DFT results

Q: What does DFT (PBEsol) give for a film, in (110) orientation, of NbRh (thickness of about 8 Å, with substitution of the outermost Rh by Ir)?
A: The average DOS within approximately ±0.2 eV of the Fermi level is 1.151 states/eV per atom.

Task: estimate the DFT (PBEsol) result for AlAs$_2$Ga$_2$N(100) surface (space group Imm2) (5.6 Å thick).
Answer: nearest-neighbor distance averaged over all atoms 2.175 Å, distance between the top and bottom atomic planes of the slab 4.569 Å and minimum nearest-neighbour distance 1.859 Å

Task: estimate the MACE-MPA-0 (machine-learned potential) result for W3MoTe3Se5 (space group Pm) (remark: doubtful: it includes the strain energy of another functional's geometry).
Answer: formation energy -0.35 eV/atom

Q: What does DFT (PBE) give for ordered AlP$_{0.2}$As$_{0.8}$ (space group R3m)?
A: The K$_0$ is 70 GPa.

Task: estimate the hybrid DFT (HSE06) result for a film, in (100) orientation, of HfO$_2$ (thickness of about 9 Å, with substitution of the outermost Hf by Zr).
Answer: calculated band gap E$_g$ 4.47 eV

In the lab, Al0.75Ga0.25N (alloy, wurtzite, P63mc) shows a band gap of 5.25 eV (film, 300 K, deep-UV photoluminescence).
Task: estimate the DFT (PBEsol) result for the (11-20) surface of GaAl3N4 (space group P3m1) (4.7 Å film).
Answer: calculated direct gap E$_g$,dir 1.810 eV

Q: What does DFT (PBEsol) give for CaIn(100) surface (space group I4/mmm) (3.6 Å thick)?
A: The average DOS within approximately ±0.2 eV of the Fermi level is 1.120 states/eV per atom.

Q: What does HSE06@PBE give for ordered Na$_2$S$_{0.5}$Se$_{0.5}$(101) surface (space group P4/mmm) (3.8 Å thick)?
A: The calculated band gap E$_g$ is 3.02 eV.

Q: What does DFT-LDA give for the (010) surface of FeNiB2 (space group Amm2) (8.4 Å film)?
A: The magnetization M is 0.18 μB/atom.

Q: What does DFT (PBEsol) give for B$_4$V$_3$(100) surface (space group Immm) (5.9 Å thick)?
A: The average DOS within approximately ±0.2 eV of the Fermi level is 0.525 states/eV per atom.

Q: What does revTPSS give for the Sb$_{P}$ defect in a sheet of P (Sb doping level: 3.12%) (remark: doubtful)?
A: The electron affinity χ is 4.36 eV.

When bulk CdS (β, zincblende, F-43m) is measured, the band gap is 2.5 eV.
Task: estimate the PBE+D3(BJ) result for the (110) surface of zinc-blende CdS (space group F-43m) (8.4 Å film).
Answer: calculated direct gap E$_g$,dir 1.643 eV

Q: What does optB88-vdW give for a film, in (110) orientation, of NiPd (approximately 8 Å thick, {100} in cubic notation, with gold replacing the outermost nickel)?
A: The average DOS within approximately ±0.2 eV of the Fermi level is 1.340 states/eV per atom, the spin polarisation in the vicinity of the Fermi level is -54.92 % and the maximum local spin moment is 0.740 μB.

Q: What does DFT (r2SCAN) give for NiPdSi$_2$(010) surface (space group P2$_1$/m) (8.4 Å thick) (remark: doubtful)?
A: The average DOS within approximately ±0.2 eV of the Fermi level is 0.369 states/eV per atom.

Q: What does DFT (r2SCAN) give for the (110) surface of CdHgSe2 (space group Pmn21) (11.4 Å film)?
A: The surface energy per unit area is 0.25 J/m².

Q: What does PET-OMat-S (machine-learned potential) give for the V$_{Sb}^{×}$ defect (site 1 of 2) in ordered AlAs$_{0.5}$Sb$_{0.5}$ (space group C222) (24-atom supercell, referenced to the pure elements)?
A: The defect formation energy is 3.15 eV.

Task: estimate the DFT (PBE) result for ordered In$_{0.5}$Ga$_{0.5}$P (space group Amm2).
Answer: V/N 23.5 Å3/atom

Task: estimate the PBE0@PBE result for zinc-blende Si$_{0.5}$Ge$_{0.5}$(110) surface (space group F$\bar{4}$3m) (5.9 Å slab, dangling bonds saturated with H).
Answer: electron affinity χ 2.56 eV

Task: estimate the DFT (PBE) result for SSe$_2$Te$_5$Zn$_8$ (space group Pm).
Answer: Te–neighbour distance averaged over the 4 closest atoms 2.640 Å and S–neighbour distance averaged over the 4 closest atoms 2.438 Å

Task: estimate the DFT (PBE) result for LaN$_4$Y$_3$ (space group Pm$\bar{3}$m).
Answer: alloy formation enthalpy from the Fm$\bar{3}$m parent compounds LaN and YN 69.15 meV per atom

Task: estimate the DFT (PBEsol) result for a neutral W vacancy (V_{W}) (next to 4 Ge and 6 Si) in NbWGeSi₃ (space group Pm) (24-atom host supercell).
Answer: mean outward relaxation of the nearest neighbours around the defect -0.025 Å and largest atomic shift in the host crystal 0.140 Å

Q: What does DFT (PBE) give for O$_8$ScSi$_2$Ta (space group I$\bar{4}$m2)?
A: The elastic tensor component C$_{13}$ is 144.4 GPa, the elastic tensor component C$_{33}$ is 464.7 GPa and the elastic tensor component C$_{44}$ is 104.4 GPa.

In the lab, bulk AgAlO2 (3-layer polytype, R-3m) shows a band gap of 3.2 eV (powder, diffuse reflectance).
Q: What does HSE06@PBE give for delafossite AgAlO$_2$(11$\bar{2}$0) surface (space group R$\bar{3}$m) (7.3 Å thick)?
A: The calculated band gap E$_g$ is 2.67 eV.

Q: What does PET-OMat-S (machine-learned potential) give for Sb substituting for Sn in TiSnSe4 (space group P2/m) (1 in 4) (remark: doubtful: it includes the strain energy of another functional's geometry)?
A: The energy of substitution is 0.32 eV.